rhombohedral tungsten disulfide (under biaxial strain of -1% in the (10$\bar{1}$0) plane) was studied in GFN1-xTB (tight binding) (remark: without LO-TO splitting), where its highest phonon wavenumber at q = 0 (without LO–TO splitting) equals 448 cm⁻¹. Experimentally, unstrained WS2 (P63/mmc) has a highest zone-centre phonon of 438.3 cm⁻¹ (powder, 300 K, infrared reflectance).
hafnium nickel tin (HfNiSn) (F$\bar{4}$3m) (lattice parameters set to HfPdSn values) was studied in PET-OMat-S (machine-learned potential) (remark: without LO-TO splitting), where its highest phonon wavenumber at q = 0 (without LO–TO splitting) equals 176 cm⁻¹.
In$_2$GeSiO$_7$ (Cm) was studied in r2SCAN meta-GGA (remark: without LO-TO splitting), where its highest phonon wavenumber at q = 0 (without LO–TO splitting) equals 1095 cm⁻¹.
Within DFT-LDA, B$_2$NP (R3m) (under biaxial strain of -1% in the (0001) plane) (remark: without LO-TO splitting) is found to have a highest phonon wavenumber at q = 0 (without LO–TO splitting) of 1006 cm⁻¹.
Within MACE-MPA-0 (machine-learned potential), ordered Cd$_{0.5}$Zn$_{0.5}$Te (P$\bar{4}$m2) (-1% uniaxial deformation along [100]) (remark: without LO-TO splitting) is found to have a highest phonon wavenumber at q = 0 (without LO–TO splitting) of 155 cm⁻¹.
MoTeBr (F$\bar{4}$3m) was studied in SevenNet-l3i5 (machine-learned potential) (remark: without LO-TO splitting), where its highest phonon wavenumber at q = 0 (without LO–TO splitting) equals 303 cm⁻¹.
Within DFT-LDA, a sheet of BAs (remark: without LO-TO splitting) is found to have a highest phonon wavenumber at q = 0 (without LO–TO splitting) of 847 cm⁻¹.
Within PET-OMAD-S+D3(BJ) (machine-learned potential), indium monotelluride (InTe) (P6$_3$/mmc) (under biaxial strain of -2.4% in the (0001) plane) (remark: without LO-TO splitting) is found to have a highest phonon wavenumber at q = 0 (without LO–TO splitting) of 216 cm⁻¹.
Within DFT (PBE), rutile tin dioxide (+1.5% uniaxial deformation along [001]) (remark: without LO-TO splitting) is found to have a highest phonon wavenumber at q = 0 (without LO–TO splitting) of 718 cm⁻¹. When unstrained SnO2 (rutile (cassiterite), P42/mnm) is measured, the highest zone-centre phonon is 773 cm⁻¹ (Raman).
CsRbO (F-43m) was studied in DFT (PBE) (remark: without LO-TO splitting), where its highest phonon wavenumber at q = 0 (without LO–TO splitting) equals 142 cm⁻¹.
Within MACE-MPA-0 (machine-learned potential), TiHfPb$_2$O$_6$ (P4/mmm) (remark: without LO-TO splitting) is found to have a highest phonon wavenumber at q = 0 (without LO–TO splitting) of 718 cm⁻¹.
K2NbSbO6 (Fm-3m) was studied in SevenNet-0 (machine-learned potential) (remark: without LO-TO splitting), where its highest phonon wavenumber at q = 0 (without LO–TO splitting) equals 775 cm⁻¹.
ordered Si$_{0.5}$Ge$_{0.25}$Sn$_{0.25}$ (P3m1) was studied in MACE-MPA-0 (machine-learned potential) (remark: without LO-TO splitting), where its highest phonon wavenumber at q = 0 (without LO–TO splitting) equals 393 cm⁻¹.
ordered Sr$_{0.25}$Ca$_{0.75}$F$_2$ (Pm$\bar{3}$m) (+3% uniaxial deformation along [111]) was studied in DFT (PBEsol) (remark: without LO-TO splitting), where its highest phonon wavenumber at q = 0 (without LO–TO splitting) equals 388 cm⁻¹.
Within DFT (PBEsol), cubic zinc telluride ((110)-plane biaxial strain: +1.5%, cell clamped out of plane) (remark: without LO-TO splitting) is found to have a highest phonon wavenumber at q = 0 (without LO–TO splitting) of 173 cm⁻¹. As measured, unstrained ZnTe (F-43m) has a highest zone-centre phonon of 176.8 cm⁻¹ (inelastic neutron scattering at room temperature).
wurtzite Si$_{0.5}$Ge$_{0.5}$ (+1.2% uniaxial deformation along [11$\bar{2}$0]) was studied in DFT (PBEsol) (remark: without LO-TO splitting), where its highest phonon wavenumber at q = 0 (without LO–TO splitting) equals 402 cm⁻¹. Measurements on Si0.5Ge0.5 (diamond-type random alloy, Fd-3m) find a highest zone-centre phonon of 490 cm⁻¹ (film, 300 K, Raman scattering).